DFT (PBE) predicts that HfWN<sub>2</sub> in No. 44 has a volume per atom of 11.0 Å³/atom. WC gives AlNb in No. 123 (at the lattice parameters of AlMn) (remark: doubtful) an average electron speed at the Fermi level of 6.700 10⁵ m/s. GFN1-xTB (tight binding) gives gamma-CuBr an effective mass of electrons of 0.32 m_0. As measured, CuBr (F-43m) has an electron mass of 0.21 m_e (quoted handbook value). DFT (PBEsol) predicts that WTiC<sub>2</sub> in No. 156 has a calculated VBM–CBM gap of 0.00 eV. DFT (PBE) predicts that Nb3Ge in Pm-3m (remark: doubtful: the k-mesh, or the interpolation on it, may be too coarse) has a density of states within about 0.2 eV of the Fermi energy of 0.926 states/eV per atom and an average electron speed at the Fermi level of 3.246 10⁵ m/s. WC gives ZrMo3N4 in P2/m a density of states within about 0.2 eV of the Fermi energy of 0.435 states/eV per atom. GW (G0W0@PBE) gives GeSi<sub>3</sub>O<sub>8</sub> in No. 65 (+1.6% (001) biaxial strain) a calculated min. direct gap of 6.390 eV. DFT (PBEsol) gives ThPd2H2 in P6/mmm (on the lattice of ThNi2H2) a calculated VBM–CBM gap of 0.00 eV. DFT (LDA) predicts that GeF<sub>2</sub> in No. 225 (remark: doubtful: it includes the strain energy of another functional's geometry) has an energy difference ΔE with respect to the Pnma phase of 117.0 meV/atom. PET-OMAD-S (machine-learned potential) gives Sn<sub>2</sub>Ge<sub>5</sub>Te<sub>7</sub> in No. 12 a volume per atom of 27.1 Å³/atom. MACE-MPA-0 (machine-learned potential) gives B2AlN3 in I-4m2 a volume per atom of 7.4 Å³/atom. DFT (PBEsol) gives La<sub>4</sub>O<sub>3</sub>S<sub>3</sub> in No. 10 (pressurized to 6 GPa) an effective mass of electrons of 0.83 m_0. HSE06@PBE predicts that CsGaS<sub>2</sub>-mC16 (uniaxial strain ε = -1% along [010]) has a calculated min. direct gap of 4.053 eV. DFT (PBE) predicts that a 2D sheet of HfZrS<sub>2</sub>Se<sub>2</sub> (biaxial strain ε<sub>∥</sub> = -1%) has a strain energy of 2.244 meV/atom and a mean normal membrane stress (tension positive) of -0.917 N/m. DFT (LDA) gives TiNbN2 in P2/m (+1.6% biaxial strain in the (001) plane) a volume per atom of 9.9 Å³/atom. DFT (r2SCAN) gives HfZr<sub>3</sub>N<sub>4</sub> in No. 12 (uniaxial strain ε = -1.2% along [100]) a density of states within about 0.4 eV of the Fermi energy of 0.297 states/eV per atom.